Computed values

crystal & symmetry & case & experiment & theory & remark & volume per atom [Å³/atom] \\
\hline
NaBaAs & P-6m2 & - & - & PET-OMAD-S (machine-learned potential) & - & 30.2 \\
Ge3SnO8 & P2/m & - & - & r2SCAN & - & 10.0 \\
fluorite-type strontium difluoride & - & starting from the orthorhombic Pnma phase & volume 16.26 Å³/atom (diffraction) & LDA & - & 15.2 \\
Ru$_2$AgNi & P4mm & - & - & r2SCAN & - & 13.8 \\
LaCu$_2$Ga$_3$ & P6/mmm & (10-10) biaxial strain, ε = +0.8% & - & r2SCAN & - & 17.4 \\
MgRhCuGa & F-43m & - & - & HSE06 & - & 14.0 \\
Nb$_2$Ag & I4/mmm & - & - & LAK & - & 19.2 \\
Rb$_3$NbO$_4$ & I4/mmm & - & - & r2SCAN & - & 18.4 \\
Nb$_2$Co$_3$Cu & R-3m & - & - & HSE06 & doubtful: the cells may be in different spin or electronic states, so their differences needn't come from the stated change & 12.6 \\
calcite lutetium orthoborate & R-3c & - & volume 11.31 Å³/atom (diffraction) & PET-OMAD-S (machine-learned potential) & - & 11.6 \\
Y2IrSi & Amm2 & +2% uniaxial strain along [001] & - & r2SCAN & - & 22.1 \\
TiPt$_2$Ni & I4/mmm & - & - & TPSS & - & 14.0 \\
AuSn & R-3m & - & AuSn (P63/mmc): volume 22.35 Å³/atom (diffraction) & PET-MAD-S 1.6 (machine-learned potential) & - & 23.1 \\
Ba$_2$AgO$_4$ & I4/mmm & - & - & WC & - & 16.0 \\
MgCd$_3$S$_3$Se & Pm & - & - & PBEsol & - & 25.0 \\
GaAlB$_3$N$_5$ & R3m & (0001) biaxial strain, ε = +1.5% & - & SevenNet-l3i5 (machine-learned potential) & - & 8.1 \\